DFT results

According to PET-OMat-S (machine-learned potential), monoclinic Li2HgSiS3Se in Cm (Cm ordering, 50% unlike pairs) has an E_form of -0.81 eV per atom.

At the SCAN+rVV10 level, tetragonal HfTa4C4P in I4/mmm (remark: doubtful: it includes the strain energy of another functional's geometry) shows an E_form of -0.50 eV per atom.

At the HSE06 hybrid DFT level, Rb3SbSeTe3 in R3m shows an E_form of -0.82 eV per atom.

According to rev-vdW-DF2, rhombohedral Bi3AsS2Te4 in R3m has an E_form of -0.20 eV per atom.

At the r2SCAN meta-GGA level, orthorhombic FePt in Amm2 shows an E_form of -0.24 eV per atom. In the lab, FePt (P4/mmm) shows a formation enthalpy of -46 kJ/mol (high-temperature direct synthesis calorimetry).

At the MACE-MPA-0 (machine-learned potential) level, tetragonal RbCuMnTe2 in I-4m2 shows an E_form of -0.49 eV per atom.

At the rev-vdW-DF2 level, hexagonal Mn2CSb in P6_3/mmc shows an E_form of 0.09 eV per atom.

According to r2SCAN meta-GGA, tetragonal Ba2HfO4 in I4/mmm has an E_form of -3.51 eV per atom.

At the DFT-LDA level, orthorhombic GeSn6C in Amm2 shows an E_form of 0.43 eV per atom.

According to MACE-MPA-0 (machine-learned potential), orthorhombic Y3Ni4Ge4 in Immm has an E_form of -0.74 eV per atom.

At the DFT-LDA level, trigonal Co2AlPb2 in P-3m1 shows an E_form of 0.07 eV per atom.

At the SG4 level, Sc2InS in P63/mmc shows an E_form of -1.23 eV per atom.

According to DFT-LDA, rhombohedral Sc3YSe3S3 in R3 (remark: doubtful: it includes the strain energy of another functional's geometry) has an E_form of -1.89 eV per atom.

According to GAM, tetragonal La2TiZnSb2O2 in P-4m2 has an E_form of -1.41 eV per atom.

According to MACE-MPA-0 (machine-learned potential), monoclinic Cs2CuTe2 in C2/m has an E_form of -0.65 eV per atom.

According to r2SCAN meta-GGA, rhombohedral PdCu2In2 in R-3m has an E_form of -0.16 eV per atom.

At the DFT (PBEsol) level, orthorhombic Mg3TaSe4 in Cmmm shows an E_form of -0.82 eV per atom.

According to r2SCAN+D3(BJ), monoclinic C20H12As4S4 in C2/c has an E_form of 0.05 eV per atom.

At the DFT (PBEsol) level, tetragonal NaGaSi in P4/nmm shows an E_form of -0.05 eV per atom.

According to r2SCAN meta-GGA, cubic Mo4Cr3WMn4In4 in P-43m (remark: doubtful) has an E_form of 0.19 eV per atom.

At the r2SCAN+SOC level, trigonal Hg5ZnSTe5 in P3m1 shows an E_form of -0.25 eV per atom.

According to r2SCAN meta-GGA, tetragonal GdAuOSe in P4/nmm has an E_form of -1.97 eV per atom.

At the rSCAN level, orthorhombic AlNbO4 in Cmcm (remark: doubtful: it includes the strain energy of another functional's geometry) shows an E_form of -2.98 eV per atom.

According to r2SCAN+D3(BJ), monoclinic C14H8S2 in P2_1/c has an E_form of -0.02 eV per atom.